Computed values

Compound; Space group; System; experiment; Functional; Volume per atom [Å^3/atom]
GaCdAg6; P4/mmm, tetragonal; -; -; PET-OMat-S (machine-learned potential); 18.1
Al5Ir6Si; Cmmm, orthorhombic; -; -; r²SCAN; 13.4
W3TaSe8; P-6m2, hexagonal; -2% [11-20] uniaxial strain; -; GFN1-xTB (tight binding); 18.5
Al4Co2Sc3; P-6, hexagonal; FM state; -; r²SCAN; 16.5
Ti2Pd3NiGe3; Amm2; -1.5% biaxial strain in the (001) plane; -; r²SCAN; 14.9
Pd9ScMg2; R-3m, rhombohedral; -; -; MACE-MPA-0 (machine-learned potential); 17.5
zinc-blende ZnS; F-43m; -; volume = 19.78 Å³/atom (diffraction); HSE06; 19.9
PbS; R3m, rhombohedral; -; PbS (Fm-3m): volume = 25.98 Å³/atom (200 K, diffraction); PBEsol; 30.6